Computed values

Crystal & Symmetry & System & Method & Computed band-gap energy [eV] & measured \\
\hline
HfZrSi$_2$As$_2$ & No. 99 & - & GGA-PBEsol & 0.00 & - \\
TiOsGa$_2$ & No. 216 & - & BEEF-vdW & 0.00 & - \\
Lu3O4Br & P4/mmm & - & r2SCAN+D3(BJ)-ATM & 1.50 & - \\
Zr$_6$AgAuZn$_4$ & No. 139 & - & TM & 0.00 & - \\
BaSrCa$_2$P$_2$O & No. 107 & - & GGA-PBEsol & 0.67 & - \\
CdAl$_2$Te$_2$Se$_2$ & No. 5 & - & HSE & 2.44 & - \\
CuSn$_2$ & No. 225 & - & MS-B86bl & 0.00 & - \\
CuSiP2 & I-42d & - & HSE & 0.00 & - \\
Mo2Sn3Sb & Fmm2 & - & HSE & 0.00 & - \\
Ca2LaY & P4mm & - & HISS & 0.00 & - \\
SrTiF6 & R-3m & -2.25% biaxial strain in the (0001) plane, other dimensions held & GGA-PBEsol & 4.36 & - \\
NiRu$_2$ & No. 164 & - & GGA-PBEsol & 0.00 & - \\
Sn2Pb3SeTe4 & R3m & - & B3LYP & 1.21 & - \\
RhGaBr$_6$ & No. 5 & - & DFT-LDA & 1.52 & - \\
SnGeSi$_4$ & No. 156 & at 2 GPa & PBE0-1/3 & 1.69 & - \\
CsCl$_2$ & No. 12 & - & GW (G0W0@r2SCAN) & 4.90 & - \\
Y$_4$Ir$_3$Pd & No. 123 & - & HSE & 0.00 & - \\
ScRhZn$_4$ & No. 216 & under uniaxial strain of +2.4% in the [001] direction, other dimensions fixed & HSE & 0.43 & - \\
Ta$_2$V$_2$WRu & No. 99 & - & HSE & 0.00 & - \\
Au$_2$Cu$_3$AgIn$_2$ & No. 21 & - & HSE & 0.00 & - \\
Ag2HgSiS4 & I-42m & - & GGA-PBEsol & 0.46 & - \\
Hf$_3$ZrRh$_2$ & No. 123 & with the lattice vectors of Hf$_3$TaRh$_2$ & HSE & 0.00 & - \\
Ag$_2$FeSnS$_4$ & No. 42 & - & HSE & 1.75 & - \\
Bi$_2$OS$_2$ & No. 129 & (110) biaxial strain, ε = +3% & rVV10 & 0.92 & Bi2OS2 (P4/nmm): optical gap = 0.99 eV (from a Tauc plot that assumes a direct transition, at an unstated temperature, by diffuse reflectance, on a powder) \\
Al5AsSb4 & R3m & -0.8% biaxial strain in the (0001) plane & HSE03 & 0.95 & - \\
In$_2$Al$_2$AsSb$_3$ & No. 25 & with the lattice vectors of In$_2$Ga$_2$AsSb$_3$ & HSE12s+SOC & 0.82 & - \\
TiSnTaSe$_6$ & No. 156 & (10$\bar{1}$0) biaxial strain, ε = +2% & HSE06+D3(BJ) & 0.00 & - \\
ZrMo3C4 & I4/mmm & - & HSE & 0.00 & - \\
RhCo$_2$Al$_3$ & No. 123 & - & AM05 & 0.00 & - \\
RhZr$_2$ & No. 140 & - & MS-PBEl & 0.00 & band gap = 0 eV (a metal, no gap) \\
Pb$_2$TiSnO$_6$ & No. 99 & - & TPSSh & 2.48 & - \\
BaSrSn$_4$As$_4$ & No. 10 & with the lattice vectors of BaSrGe$_4$As$_4$ & HSE & 0.00 & - \\